HgZn3SSe3 (Cm), +2.4% biaxial strain in the (001) plane by DFT (r2SCAN) -> lattice parameter along the a axis 13.75 angstrom, unit-cell parameter b 4.121 angstrom, unit-cell parameter c 6.895 angstrom, ρ 5.777 g cm⁻³, mean nearest-neighbour distance 2.445 angstrom, distance from zinc to the closest atom in its first coordination shell 2.358 angstrom
ScGeBiTe4, free-standing 2D crystal by hybrid DFT (HSE06) -> lattice parameter along the a axis 4.251 angstrom, mean nearest-neighbour distance 2.951 angstrom, distance between the outermost atomic planes 10.63 angstrom, distance from tellurium to the closest atom in its first coordination shell 2.850 angstrom, longest Te bond length in the first coordination shell 3.253 angstrom
O1-NiO2 (P-3m1), -3% uniaxial strain along [0001] by HSE06+D3 -> lattice parameter along the a axis 2.763 angstrom, ρ 5.116 g cm⁻³, mean nearest-neighbour distance 1.846 angstrom, distance from oxygen to the closest atom in its first coordination shell 1.846 angstrom, longest O bond length in the first coordination shell 1.846 angstrom
Ti2Pd3NiGe3 (No. 38) by DFT (r2SCAN) -> lattice parameter along the a axis 3.705 angstrom, unit-cell parameter b 11.29 angstrom, unit-cell parameter c 6.514 angstrom, ρ 8.429 g cm⁻³, mean nearest-neighbour distance 2.534 angstrom, distance from germanium to the closest atom in its first coordination shell 2.446 angstrom
NiAg2CuIn2 (P3m1), -3% biaxial strain in the (0001) plane by DFT (r2SCAN) -> lattice parameter along the a axis 4.374 angstrom, unit-cell parameter c 5.801 angstrom, ρ 9.805 g cm⁻³, mean nearest-neighbour distance 2.668 angstrom, distance from silver to the closest atom in its first coordination shell 2.699 angstrom, longest Ag bond length in the first coordination shell 3.323 angstrom
YAu4Ag2 (No. 139), biaxially strained by +2% in the (001) plane by DFT (r2SCAN) -> lattice parameter along the a axis 7.255 angstrom, unit-cell parameter c 5.267 angstrom, ρ 13.09 g cm⁻³, mean nearest-neighbour distance 2.821 angstrom, distance from gold to the closest atom in its first coordination shell 2.839 angstrom, longest Au bond length in the first coordination shell 3.312 angstrom
V3Ru2Fe (No. 123), at 12 GPa by DFT (PBEsol) -> lattice parameter along the a axis 2.909 angstrom, unit-cell parameter c 8.566 angstrom, ρ 9.412 g cm⁻³, mean nearest-neighbour distance 2.487 angstrom, V-site bond distance averaged over the first neighbor shell 2.627 angstrom
CoNiGe2Si2 (No. 160), at 5 GPa by DFT (r2SCAN) -> lattice parameter along the a axis 3.827 angstrom, unit-cell parameter c 18.92 angstrom, ρ 6.625 g cm⁻³, mean nearest-neighbour distance 2.294 angstrom, distance from silicon to the closest atom in its first coordination shell 2.233 angstrom, longest Si bond length in the first coordination shell 2.350 angstrom
AuPt5 (No. 12), at 16 GPa by DFT (PBEsol) -> lattice parameter along the a axis 9.104 angstrom, unit-cell parameter b 2.729 angstrom, unit-cell parameter c 7.768 angstrom, ρ 22.29 g cm⁻³, mean nearest-neighbour distance 2.722 angstrom
La2SnBr2 (No. 166), biaxially strained by -1% in the (0001) plane by HSE06+D3 -> lattice parameter along the a axis 4.502 angstrom, unit-cell parameter c 30.66 angstrom, ρ 5.149 g cm⁻³, mean nearest-neighbour distance 3.118 angstrom, distance from lanthanum to the closest atom in its first coordination shell 3.102 angstrom, longest La bond length in the first coordination shell 3.184 angstrom
InAl5SbAs5 (P3m1), at 4 GPa by hybrid DFT (HSE06) -> lattice parameter along the a axis 4.038 angstrom, unit-cell parameter c 19.97 angstrom, ρ 4.393 g cm⁻³, mean nearest-neighbour distance 2.445 angstrom, distance from aluminum to the closest atom in its first coordination shell 2.414 angstrom, longest Al bond length in the first coordination shell 2.548 angstrom
InNi4Ga3 (No. 166) by DFT (r2SCAN) -> lattice parameter along the a axis 4.114 angstrom, unit-cell parameter c 21.05 angstrom, ρ 9.024 g cm⁻³, mean nearest-neighbour distance 2.466 angstrom, distance from gallium to the closest atom in its first coordination shell 2.380 angstrom, longest Ga bond length in the first coordination shell 2.537 angstrom
Ga5AlN3As3 (No. 156), biaxially strained by +1.2% in the (0001) plane by DFT (r2SCAN) -> lattice parameter along the a axis 3.612 angstrom, unit-cell parameter c 17.88 angstrom, ρ 5.282 g cm⁻³, mean nearest-neighbour distance 2.101 angstrom, distance from nitrogen to the closest atom in its first coordination shell 1.957 angstrom, longest N bond length in the first coordination shell 2.148 angstrom
HfSn2S2Se4 (Cm), +2.4% uniaxial strain along [010] by HSE06+D3 -> lattice parameter along the a axis 14.28 angstrom, unit-cell parameter b 3.824 angstrom, unit-cell parameter c 8.893 angstrom, ρ 5.674 g cm⁻³, mean nearest-neighbour distance 2.626 angstrom, distance from tin to the closest atom in its first coordination shell 2.588 angstrom
Fe7Ni (No. 65) by DFT (PBEsol) -> lattice parameter along the a axis 2.806 angstrom, unit-cell parameter b 3.929 angstrom, unit-cell parameter c 15.73 angstrom, ρ 8.612 g cm⁻³, mean nearest-neighbour distance 2.411 angstrom
Nb2VS2Se4 (P3m1) by rev-vdW-DF2 -> lattice parameter along the a axis 3.361 angstrom, unit-cell parameter c 19.12 angstrom, ρ 5.473 g cm⁻³, mean nearest-neighbour distance 2.529 angstrom
Mg2Ir2Ga3 (No. 12), biaxially strained by +1.2% in the (001) plane by DFT (r2SCAN) -> lattice parameter along the a axis 9.606 angstrom, unit-cell parameter b 3.921 angstrom, unit-cell parameter c 6.812 angstrom, ρ 8.933 g cm⁻³, mean nearest-neighbour distance 2.575 angstrom, distance from magnesium to the closest atom in its first coordination shell 2.769 angstrom
C10H10O4S2 (No. 2), at 8 GPa by HSE06+D3 -> lattice parameter along the a axis 4.895 angstrom, unit-cell parameter b 6.390 angstrom, unit-cell parameter c 6.800 angstrom, ρ 2.117 g cm⁻³, mean nearest-neighbour distance 1.169 angstrom, distance from hydrogen to the closest atom in its first coordination shell 1.028 angstrom; vs experiment: C10H10O4S2 (P-1): a = 5.563, b = 6.931, c = 7.617 Å (single crystal, 296 K, single-crystal X-ray diffraction, on the paper's own axes)
TaWIr6 (No. 187), biaxially strained by -2% in the (0001) plane by DFT (r2SCAN) -> lattice parameter along the a axis 5.429 angstrom, unit-cell parameter c 4.481 angstrom, ρ 22.03 g cm⁻³, mean nearest-neighbour distance 2.697 angstrom, distance from tantalum to the closest atom in its first coordination shell 2.715 angstrom, longest Ta bond length in the first coordination shell 2.750 angstrom
Ba2LaRuO6 (R-3) by hybrid DFT (HSE06) -> lattice parameter along the a axis 6.059 angstrom, unit-cell parameter c 14.64 angstrom, ρ 6.537 g cm⁻³, mean nearest-neighbour distance 2.154 angstrom, distance from oxygen to the closest atom in its first coordination shell 1.950 angstrom, longest O bond length in the first coordination shell 1.950 angstrom
TiPtNi2Si4 (No. 6) by DFT (r2SCAN) -> lattice parameter along the a axis 5.424 angstrom, unit-cell parameter b 3.411 angstrom, unit-cell parameter c 5.948 angstrom, ρ 7.134 g cm⁻³, mean nearest-neighbour distance 2.348 angstrom, β (conventional cell) 90.96 degrees
PbB2ZrO6 (R-3), at 12 GPa by hybrid DFT (HSE06) -> lattice parameter along the a axis 5.019 angstrom, unit-cell parameter c 15.57 angstrom, ρ 6.100 g cm⁻³, mean nearest-neighbour distance 1.544 angstrom, distance from lead to the closest atom in its first coordination shell 2.508 angstrom, longest Pb bond length in the first coordination shell 2.508 angstrom
SrAg2Si2 (I4/mmm) by DFT (r2SCAN) -> lattice parameter along the a axis 4.390 angstrom, unit-cell parameter c 10.48 angstrom, ρ 5.913 g cm⁻³, mean nearest-neighbour distance 2.646 angstrom, distance from silver to the closest atom in its first coordination shell 2.635 angstrom, longest Ag bond length in the first coordination shell 2.635 angstrom; vs experiment: a = 4.38, c = 10.48 Å, density = 5.94 g/cm³ (ThCr2Si2 type, X-ray density, X-ray diffraction)
niobium monoboride (No. 141), at 10 GPa by DFT (r2SCAN) -> lattice parameter along the a axis 3.189 angstrom, unit-cell parameter c 17.34 angstrom, ρ 7.812 g cm⁻³, mean nearest-neighbour distance 2.136 angstrom, avg. NN distance at the Nb site (7 neighbors) 2.408 angstrom; vs experiment: NbB (δ, CrB type, Cmcm) at ambient pressure: density = 7570 kg/m³, or 7.57 g/cm³
NbMoSi (No. 62), at 5 GPa by DFT (r2SCAN) -> lattice parameter along the a axis 6.761 angstrom, unit-cell parameter b 3.356 angstrom, unit-cell parameter c 8.016 angstrom, ρ 7.923 g cm⁻³, mean nearest-neighbour distance 2.507 angstrom, distance from molybdenum to the closest atom in its first coordination shell 2.457 angstrom
NbPd2 (No. 71) by DFT (r2SCAN) -> lattice parameter along the a axis 2.832 angstrom, unit-cell parameter b 3.924 angstrom, unit-cell parameter c 8.413 angstrom, ρ 10.86 g cm⁻³, mean nearest-neighbour distance 2.795 angstrom, distance from niobium to the closest atom in its first coordination shell 2.795 angstrom
ScFe2Ga4 (No. 139), at 6 GPa by DFT (PBEsol) -> lattice parameter along the a axis 6.210 angstrom, unit-cell parameter c 4.902 angstrom, ρ 7.652 g cm⁻³, mean nearest-neighbour distance 2.496 angstrom, distance from iron to the closest atom in its first coordination shell 2.451 angstrom, longest Fe bond length in the first coordination shell 2.553 angstrom
CsBH2F2 (No. 44) by hybrid DFT (HSE06) -> lattice parameter along the a axis 5.000 angstrom, unit-cell parameter b 5.714 angstrom, unit-cell parameter c 7.581 angstrom, ρ 2.818 g cm⁻³, mean nearest-neighbour distance 1.614 angstrom
MgPd2 (Pnma) by DFT (r2SCAN) -> lattice parameter along the a axis 5.483 angstrom, unit-cell parameter b 4.133 angstrom, unit-cell parameter c 8.099 angstrom, ρ 8.584 g cm⁻³, mean nearest-neighbour distance 2.672 angstrom; vs experiment: a = 5.442, b = 4.167, c = 8.013 Å (powder X-ray diffraction, on the paper's own axes)
Mg3Y3Au2Cu (No. 189), biaxially strained by +1.2% in the (11-20) plane by DFT (r2SCAN) -> lattice parameter along the a axis 7.630 angstrom, unit-cell parameter c 4.055 angstrom, ρ 6.557 g cm⁻³, mean nearest-neighbour distance 2.871 angstrom, distance from copper to the closest atom in its first coordination shell 2.705 angstrom, longest Cu bond length in the first coordination shell 2.728 angstrom
BaSr3S4 (P4/mmm) by DFT (PBEsol) -> lattice parameter along the a axis 4.301 angstrom, unit-cell parameter c 12.13 angstrom, ρ 3.911 g cm⁻³, mean nearest-neighbour distance 2.982 angstrom
Pd5AuAgIn5 (Cm) by DFT (r2SCAN) -> lattice parameter along the a axis 9.640 angstrom, unit-cell parameter b 5.644 angstrom, unit-cell parameter c 9.070 angstrom, ρ 9.496 g cm⁻³, mean nearest-neighbour distance 2.756 angstrom, β (conventional cell) 90.62 degrees